First-principles data

| Formula | Space group | System | expt. | Functional | Remark | Result |
|---|---|---|---|---|---|---|
| CoAu5Al2Bi2 | P3m1, No. 156 | - | - | DFT (r2SCAN) | - | volume 21 Å³/atom |
| PNO2F6 | C2/m, No. 12 | at 2 GPa | - | G0W0+BSE | - | lowest direct exciton binding energy 3.159 eV; lowest dipole-allowed exciton energy 7.642 eV; index of refraction n at a wavelength of 589 nm accounting for electron-hole attraction 1.401 |
| YCuZnGe2 | I4mm, No. 107 | - | - | DFT (LDA) | doubtful: it includes the strain energy of another functional's geometry | heat of formation -0.4 eV atom⁻¹ |
| C14H4S12 | P-1, No. 2 | - | - | DFT (LDA) | - | electron effective mass m* 2.25 m₀ |
| MnMoFe2As4 | Pm, No. 6 | - | - | PET-OMat-S (machine-learned potential) | - | volume 15 Å³/atom |
| TiIr2 | Pnma, No. 62 | - | - | PET-MAD-S 1.6 (machine-learned potential) | - | polycrystalline shear modulus in the Voigt-Reuss-Hill approximation 130.0 GPa; Young's modulus E in the Hill approximation 331.3 GPa; energy difference ΔE with respect to the Cmmm phase 38.99 meV/atom; Hill-averaged Poisson ratio 0.274; v_L (polycrystal) 5.043 km/s; aggregate shear-wave velocity V_S 2.813 km/s |
| RhTeBr | P3m1, No. 156 | - | - | vdW-DF | - | lowest zone-center optical phonon frequency (negative if imaginary) 98.60 cm-1 |
| K2CdSnBr6 | R3, No. 146 | - | - | DFT (PBEsol) | without LO-TO splitting | highest Γ-point phonon frequency 157 cm-1 |
| MgCd2Zn2O5 | P1, No. 1 | -2% equibiaxial strain in (001) | - | DFT (r2SCAN) | - | volume 13 Å³/atom |
| carbon dioxide (CO2) | Cmce, No. 64 | at 0.5 GPa | CO2 (Pa-3) at ambient pressure: volume = 14.82 Å³/atom (150 K, diffraction) | SCAN+rVV10 | - | volume 13 Å³/atom |
| BaVBr6 | R-3, No. 148 | - | - | LDA+U | - | total magnetic moment per atom 0.1 Bohr magnetons per atom |
| Pb2Zn2SeTe3 | P-4m2, No. 115 | - | - | hybrid DFT (HSE06) | - | unit-cell edge length a 4.435 Å; length of lattice vector c 14.24 Å; mass per unit volume 5.970 g/cm³; average nearest-neighbor distance 2.790 Å |
| NpPd2Si2 | I4/mmm | +3.6% biaxial strain in the (110) plane | - | hybrid DFT (HSE06) | not the ground state | total magnetic moment per atom 0.8 Bohr magnetons per atom |
| Sn2TiO4 | P42/mbc | +3% biaxial strain in the (001) plane | - | DFT (PBEsol) | - | electron effective mass m* 1.04 m₀ |
| Bi2YInO6 | Pc, No. 7 | +1.2% equibiaxial strain in (001) | - | DFT (r2SCAN) | doubtful | harmonic mean of the directional hole effective masses 2.006 m₀ |
| MnCo7 | P4/mmm | - | - | SevenNet-l3i5 (machine-learned potential) | - | incompressibility 154 GPa |